Sr2ZnGe2O7 (P-421m) by DFT (r2SCAN) => modulus of elasticity in shear 38 GPa, Young's modulus 100 GPa
arsenopyrite-type RuSbTe by r2SCAN+rVV10 => incompressibility 120 GPa
beta-NNbO by DFT (r2SCAN) => enthalpy of formation -2.00 eV per atom
defect chalcopyrite Ga<sub>2</sub>MgSe<sub>4</sub> by hybrid DFT (HSE06) => theoretical direct band gap 2.91 eV, theoretical band gap with SOC 2.77 eV; vs expt.: band gap 2.96 eV (defect chalcopyrite-like, tetragonal, powder, 300 K, UV-Vis-NIR diffuse reflectance)
B<sub>2</sub>Mo<sub>2</sub>Rh (Pnnm, no. 58), (221) slab by DFT (r2SCAN) => vacuum work function 4.89 eV
BaAl3Si (I4mm) by DFT (r2SCAN) => modulus of elasticity in shear 39 GPa, Young's modulus 96 GPa
Bi<sub>3</sub>LaS<sub>6</sub> (P2<sub>1</sub>/m, no. 11) by hybrid DFT (HSE06) => theoretical electronic band gap 2.01 eV
AsRuTe (P2<sub>1</sub>/c, no. 14) by r2SCANh => theoretical electronic band gap 1.65 eV
cubic O<sub>3</sub>Y<sub>2</sub> by r2SCAN+U+rVV10 => incompressibility 152 GPa; vs expt.: bulk modulus 147 GPa (C-type cubic bixbyite, powder, high-pressure XRD)
CuGaSeS (I212121) by derived from HSE06, and from the study of doping limits (r2SCAN, against HSE06's band edges) => width of the Fermi-level window between the doping limits 1.41 eV
P<sub>8</sub>S<sub>15</sub>Se<sub>8</sub>TeZn<sub>8</sub> (P1, no. 1) by r2SCAN+D4 => enthalpy of formation -0.46 eV per atom
C<sub>4</sub>Nb<sub>3</sub>Ta<sub>2</sub> (C2/m, no. 12), (31-2) slab by DFT (r2SCAN) => vacuum work function 3.68 eV
OsSc<sub>2</sub>Sn (P4/mmm, no. 123) by r2SCAN+rVV10 => D<sub>calc</sub> 8.42 g/cm3, E<sub>coh</sub> per atom 5.67 eV per atom, total density of states (TDOS) at E<sub>F</sub> 0.23 per eV per atom
AlTe (P-3m1, no. 164) by the RPA on parting layers (on PBEsol's orbitals, with r2SCAN+rVV10's spacing and relaxation) => RPA exfoliation energy 12.3 meV/Å²
O<sub>3</sub>Pb<sub>2</sub> (P2<sub>1</sub>/c, no. 14), compare: mixture by PBEsol against the same mixture relaxed again => E(compound) − E(competing-phase mixture) in PBEsol -4 meV atom⁻¹
BNi<sub>3</sub> (Pnma, no. 62) by DFT (r2SCAN) => modulus of elasticity in shear 90 GPa, Young's modulus 240 GPa
pre-perovskite PbTiO3 (I4/m) by r2SCAN+U => first-stage gravimetric O<sub>2</sub> release capacity 3.5 %
tetragonal lithium aluminum selenide (I-42d) by hybrid DFT (HSE06) => theoretical direct band gap 3.97 eV; vs expt.: LiAlSe2 (Pna21): band gap 3.6 eV (powder, optical band gap)
N<sub>4</sub>ScTi<sub>3</sub> (R-3m, no. 166), V<sub>N</sub><sup>0</sup> by r2SCAN with the RPA's correction => RPA-corrected E<sub>f</sub>(V_N) 2.95 eV
PtTiZn<sub>2</sub> (Fm-3m, no. 225), (100) slab by DFT (r2SCAN) => specific surface energy 1.36 J/m²
Ca<sub>6</sub>O<sub>8</sub>Ti (Fm-3m, no. 225) by r2SCAN+U, scaled to measurement => Mn²⁺ emission energy (r2SCAN+U) 1.92 eV
TiTaC (P3m1), (10-12) surface by DFT (r2SCAN) => specific surface energy 2.40 J/m²
Al<sub>2</sub>GaNi<sub>5</sub> (Cmmm, no. 65), (001) slab, no spin by DFT (r2SCAN) => specific surface energy 2.22 J/m²
Ga11WSe30 (P1) by r2SCAN+rVV10 => D<sub>calc</sub> 5.12 g/cm3, energy above the convex hull of competing phases 94 meV atom⁻¹, E<sub>coh</sub> per atom 3.33 eV per atom
cubic perovskite CsCdF3 (Pm-3m) by hybrid DFT (HSE06) => theoretical electronic band gap 5.42 eV
GeSi<sub>15</sub>Zr<sub>48</sub> (P1, no. 1) by DFT (r2SCAN) => modulus of elasticity in shear 59 GPa, Young's modulus 152 GPa
SiTa<sub>2</sub> (I4/mcm, no. 140) by DFT (r2SCAN) => net magnetization 0.00 μB/atom
La<sub>2</sub>O<sub>2</sub>Te (I4/mmm, no. 139) by HSE06+D3 => enthalpy of formation -3.26 eV per atom
MgTa<sub>48</sub>W<sub>16</sub> (R3m, no. 160), no spin by DFT (r2SCAN) => cell volume per atom 17.5 Å³/atom
Ag<sub>2</sub>GeHgS<sub>2</sub>Te<sub>2</sub> (P1, no. 1), (001) slab by DFT (r2SCAN) => specific surface energy 0.22 J/m²
RuSb (Pnma, no. 62), (111) slab by DFT-PBEsol => specific surface energy 1.61 J/m²
CaGa<sub>8</sub>Ni<sub>4</sub> (I4/mmm, no. 139), (100) slab by the study of adsorption in BEEF-vdW (on RPBE's structures) => BEEF-vdW error estimate for E<sub>ads</sub>(H) 0.22 eV, BEEF-vdW ensemble spread in ΔE<sub>ads</sub>(CO) 0.19 eV, BEEF-vdW ensemble uncertainty in the adsorption energy difference between H and CO 0.34 eV